| Formula | Space group | System | Theory | Remark | Result | experiment |
|---|---|---|---|---|---|---|
| hexagonal zinc telluride | P6₃mc | - | PBEsol | - | lowest optical phonon at the zone centre (negative if imaginary) 39.58 cm⁻¹ | - |
| B2 CoAl | Pm-3m | at 15 GPa | PBE | - | density of states within about 0.2 eV of the Fermi level 0.382 states/eV per atom; mean Fermi velocity 3.383 10⁵ m/s | - |
| ε-gallium(II) telluride | - | - | PET-OMat-S+D3(BJ) (machine-learned potential) | - | volume 29.8 Å³ per atom | GaTe (C2/m): volume 29.94 Å³/atom (diffraction) |
| monoclinic ordered Ta₀.₆Nb₀.₄C | Cm | uniaxial strain ∥ [001]: +1.5% | PBEsol | - | lattice constant a 12.50 Å; lattice constant b 3.020 Å; lattice constant c 6.054 Å; density 11.50 g/cm³; mean distance to the nearest neighbour 2.240 Å; shortest distance from Ta to its first shell of neighbours 2.230 Å | - |
| hexagonal gallium(III) nitride (GaN) | P6₃/mmc | - | LDA | - | hole mass (harmonic mean over directions) 1.464 m_e | GaN (wurtzite, P63mc): hole mass 0.8 m_e (approximate) |
| trigonal HfZrTiN₃ | P3m1 | uniaxially strained by +2.4% along [112̄0], zero transverse strain | PBEsol | - | mean distance to the nearest neighbour 2.189 Å; shortest distance from N to its first shell of neighbours 2.137 Å; longest distance from N to its first shell of neighbours 2.311 Å | - |
| orthorhombic silicon dioxide (SiO₂) | Ima2 | ε_biax = +1.6% in the (001) plane, all other strains zero | GLLB-SC | doubtful | hole mass (harmonic mean over directions) 7.526 m_e | - |
| orthorhombic barium dichloride | - | - | HSE06@PBE | - | theoretical band gap 6.33 eV | - |